DFT results

## CaIrInGa₂Al(001) slab in Pmma, 14.2 Å film
hybrid DFT (HSE06) results
density of states within about 0.2 eV of the Fermi level: 0.360 states/eV per atom

## V₄MoMn₅ in P4/mmm
DFT (PBEsol) results
elastic constant C33: 480.9 GPa
elastic constant C44: 95.08 GPa
Poisson's ratio (Hill average): 0.309
longitudinal speed of sound in a polycrystal: 7.230 km/s
transverse speed of sound in a polycrystal: 3.803 km/s
elastic Debye temperature: 557.5 K

## Ca4RhAu3 in R-3m, (10-10) surface, 5.7 Å film
hybrid DFT (HSE06) results
remark: doubtful
density of states within about 0.2 eV of the Fermi level: 0.351 states/eV per atom

## TeS₂ in C2, freestanding sheet, 2 layers
r2SCAN+D3(BJ) results
theoretical band gap: 1.9 eV

## TiGeN₂O in Cc
DFT (PBEsol) results
remark: doubtful
electron effective mass: 2.09 electron masses

## Mg3HgS4 in Pmn21, As substituting for S (site 1 of 3), 1 in 16
DFT (PBEsol) results
net spin moment of the cell: 1 μB
largest spin moment on one atom: 0.358 μB

## BeZnTe₂ in Cm
WC results
remark: doubtful: it includes the strain energy of another functional's geometry
formation energy: -0.4 eV per atom

## VSn₂S₆ in R3̄
PBEsol+DMFT results
largest lasting moment of a d shell in the paramagnet: 0.581 μB
largest instantaneous moment of a d shell: 1.836 μB
mass enhancement of the quasiparticles: 1.452

## Hf2V3Fe in R-3m, Sc substituting for Hf, 1 in 8
DFT (r2SCAN) results
lattice constant a: 5.180 Å
lattice constant c: 11.94 Å
mean distance from the doped site to its 16 nearest neighbours: 3.019 Å
change in volume per atom: 0.141 %

## Pb₂HgO₂Cl₂ in C2/m, freestanding sheet, 1 layer
rev-vdW-DF2 results
ionization energy: 6.3 eV

## Li₄WO₅ in P1̄, Pb_Li center (site 2 of 5), 1 in 16
DFT (PBEsol) results
remark: doubtful: the moment doesn't fit the electron count, so bands are partly filled on this k-mesh
theoretical widest gap near the Fermi level: 2.691 eV
theoretical gap between filled and empty levels: 0.000 eV
experiment: undoped Li4WO5 (P-1): band gap 4.12 eV (powder, UV-Vis diffuse reflectance)

## YNb2Pd9 in P4/mmm, neutral Pd vacancy (site 2 of 4), 24-atom cell
HISS results
density of states within about 0.4 eV of the Fermi level: 0.433 states/eV per atom

## Sc₃AsTe₃ in P2₁/m, neutral V_As center, 28-atom cell, from the pure elements
DFT (PBEsol) results
formation energy: 3.6 eV

## NbWSSe₃ in Pmn2₁, P_S center, 1 in 4
r2SCAN+D3(BJ) results
lattice constant a: 3.363 Å
lattice constant b: 5.811 Å
lattice constant c: 12.72 Å
mean distance from the doped site to its 3 nearest neighbours: 2.412 Å
change in volume per atom: 0.187 %

## Ba₈Au₂P(010) slab in C2/m, 9.9 Å film
hybrid DFT (HSE06) results
work function: 2.2 eV

## YBiO₄ in C2/c
DFT (r2SCAN) results
formation energy: -2.2 eV per atom

## TiSbSe₄ in C2/m, freestanding sheet, 3 layers
r2SCAN+D3(BJ) results
mean distance to the nearest neighbour: 2.595 Å
height between the outermost atoms: 15.30 Å
mean spacing of the layers: 6.080 Å

## ZrTiVN₃ in P3m1
DFT-LDA results
remark: doubtful: it includes the strain energy of another functional's geometry
formation energy: -1.9 eV per atom

## MgHgZn2Se2S2 in Cm
OFR2 results
theoretical band gap: 1.1 eV

## Ir₂Ni₃ in R3̄m
DFT (PBEsol) results
remark: doubtful: two programs disagree under PBEsol
magnetic moment: 0.1 μB per atom

## PdNi₄(110) slab in I4/m, 8.0 Å film
hybrid DFT (HSE06) results
remark: doubtful: the run may have ended in a false, metastable or unconverged electronic or spin state
magnetic moment: 0.8 μB per atom

## CaNiIn₄ in Cmcm
r2SCAN+rVV10 results
formation energy: -0.4 eV per atom

## post-perovskite MgGeO₃ in Cmcm, C_O center (4-fold site), 1 in 30
hybrid DFT (HSE06) results
lattice constant a: 2.811 Å
lattice constant b: 9.357 Å
lattice constant c: 6.977 Å
mean distance from the doped site to its 4 nearest neighbours: 2.103 Å
change in volume per atom: 1.198 %

## YScCu₂O₄(112̄0) slab in P3̄m1, 6.7 Å film
DFT (PBEsol) results
ionization energy: 4.1 eV

## Mn₃Fe₆Pt₂Pd in Pmm2, Au_Pt center (next to 6 Fe, 6 Mn, 1 Pd and 1 Pt), 1 in 4
DFT (r2SCAN) results
remark: doubtful: the cells may differ in a second way, such as a distortion that only some of them made, so their differences needn't come from the stated change
lattice constant a: 3.999 Å
lattice constant b: 4.026 Å
lattice constant c: 10.25 Å
mean distance from the doped site to its 14 nearest neighbours: 2.842 Å
change in volume per atom: 0.800 %

## HfZrSeTe3 in Cm, sheet, 1 layer
r2SCAN+D3(BJ) results
density of states within about 0.2 eV of the Fermi level: 0.134 states/eV per atom

## LaYAl2 in Fm-3m, Pb substituting for Al, 1 in 16
r2SCAN+rVV10 results
density of states within about 0.4 eV of the Fermi level: 0.416 states/eV per atom

## AlB2-type ZrB₂(101̄1) slab, 12.9 Å film
DFT (r2SCAN) results
work function: 4.1 eV
experiment: ZrB2 (P6/mmm): work function 3.69 eV (extrapolated to 0 K from linear high-temperature dependence)

## NiAu₂Zn₂, (001)-oriented film, about 11 Å thick (on the ordered crystal's own axes), with Cu for the outermost Zn
MS-B86bl results
work function: 4.7 eV

## NbW3 in Fm-3m, (110) surface, 6.7 Å film
hybrid DFT (HSE06) results
remark: doubtful: it includes the strain energy of another functional's geometry
surface energy: 3.6 J/m²

## cuprite (Cu₂O), Ru_Cu center, 1 in 16
r2SCAN+rVV10 results
remark: doubtful: it includes the strain energy of another functional's geometry
substitution energy: 1.9 eV

## Pt₃Ag₂ in I4/mmm
EAM (force field) results
volume: 16 Å³ per atom